DFT results

Calculations on monoclinic chromium(III) chloride with vdW-DF2 yield a net magnetic moment μ of 0.75 Bohr magnetons per atom. Measurements on CrCl3 (rhombohedral low-temperature phase, R-3) find a saturation moment per atom of 0.75 μB (in a saturating field, 2 K, magnetization).
Calculations on tetragonal bismuth oxychloride with r2SCAN yield a length of lattice vector a of 3.896 Å and a unit-cell parameter c of 7.569 Å. As measured, it has a = 3.883, c = 7.347 Å (tetragonal).
Calculations on hexagonal Lu5Ge3 (P6_3/mcm) with PBE+D3 yield a length of lattice vector a of 8.209 Å and a unit-cell parameter c of 6.117 Å. As measured, it has a = 8.24, c = 6.17 Å (hexagonal).
Calculations on natisite-type Li2TiGeO5 with r²SCANh yield an E_f of -2.55 eV/atom.
Calculations on CsPbI2Br (Pnma) (on the r2SCAN+rVV10 structure) with CAM-B3LYP yield a calculated E_gap of 4.74 eV.
With HSE06 with spin-orbit coupling, we obtain for tetragonal Na3MoO4Cl (P4/nmm) (r²SCAN-relaxed geometry) a calculated E_gap of 5.88 eV.
Calculations on D03 Fe3Ga with revPBE yield a length of lattice vector a of 5.813 Å. Measurements on Fe3Ga (Fm-3m) find a = 5.812 Å.
With AM05, we obtain for B2 cobalt aluminide a stiffness matrix element C33 of 328 GPa, a stiffness matrix element C44 of 156 GPa and a stiffness matrix element C66 of 156 GPa.
With PBE0, we obtain for triclinic thallium antimony sulfide (structure relaxed with r2SCAN+rVV10) a calculated E_gap of 2.51 eV. Experimentally, it has a band gap of 1.67 eV (direct).
With HSE06, we obtain for CuSe3Br (Pmna) a shear modulus of a randomly oriented polycrystal of 9.64 GPa, an isotropic Young's modulus of 24.5 GPa, an isotropic transverse contraction ratio of 0.271, a stiffness matrix element C11 of 64.4 GPa, a stiffness matrix element C12 of 10.1 GPa and a stiffness matrix element C13 of 16.0 GPa.
Calculations on chalcopyrite zinc germanium phosphide with RPBE (remark: without LO-TO splitting) yield a top zone-centre optical mode of 364 cm^-1. In the lab, it shows a highest zone-centre phonon of 399 cm⁻¹ (optical phonon spectroscopy).
With RPBE, we obtain for monoclinic CsBa2SnS4Cl (P2_1/c) an E_f of -1.53 eV/atom.